DFT results

Q: What does r2SCAN meta-GGA give for RbCuZrS3 (Cmcm, No. 63)?
A: The calculated density is 4.09 g/cm^3, the signed distance to the hull of all other phases (positive above) is -109 meV atom⁻¹ and the E_coh per atom is 4.69 eV/atom.

Q: What does r2SCAN meta-GGA give for La3Ti4O12 (Pmma) (no spin)?
A: The heat of formation is -3.6 eV/atom.

Task: estimate the DD-r2SCANH with spin-orbit coupling result for HgBeO2 (I-4m2, No. 119).
Answer: offset of the lowest direct gap above the band gap computed with DD-r²SCANH 0.25 eV

Task: estimate the r2SCAN meta-GGA result for MgAlSi2Te6 (P312).
Answer: calculated density 4.67 g/cm^3, signed distance to the hull of all other phases (positive above) 67 meV atom⁻¹, E_coh per atom 3.18 eV/atom and density of states at the Fermi level 0.73 per eV per atom

Task: estimate the r2SCAN+rVV10 result for ordered Li2Hg0.5Cd0.5SnS4 (Pm, No. 6).
Answer: calculated density 3.85 g/cm^3, signed distance to the hull of all other phases (positive above) 0 meV atom⁻¹ and E_coh per atom 3.44 eV/atom

Task: estimate the r2SCAN meta-GGA result for LuMg2SbO6 (R-3).
Answer: volume per atom 12 Å3/atom

Experiment gives Ti8O15 (P-1) a volume of 10.51 Å³/atom (diffraction).
Task: estimate the r2SCAN+U result for Magnéli phase Ti8O15.
Answer: volume per atom 11 Å3/atom

Q: What does r2SCAN+rVV10 give for Li4Hg16Zn13Mn2Se32 (Cmm2)?
A: The shear modulus G is 16 GPa and the modulus of elasticity in tension is 43 GPa.

Task: estimate the r2SCAN meta-GGA result for BiSb3O6 (P-1).
Answer: calculated band gap Eg 2.6 eV

Q: What does r2SCAN meta-GGA give for Mo2OS3 (Cm, No. 8)?
A: The calculated density is 4.71 g/cm^3 and the E_coh per atom is 5.02 eV/atom.

Task: estimate the a learned potential, on a structure that the potential relaxed and DFT didn't result for Y7Co12Ni4 (P-43m, No. 215).
Answer: volume of the MLFF-optimized structure without DFT optimization 15.64 Å3/atom, formation energy from a machine-learning potential on its own relaxed structure without DFT relaxation -0.184 eV/atom and machine-learned force field energy above the hull of competing phases (MLFF-optimised geometry, not optimised by DFT) 72 meV atom⁻¹

Task: estimate the HSE06 hybrid DFT result for LiZn2AlO4 (Pmn21, No. 31).
Answer: calculated band gap Eg 4.5 eV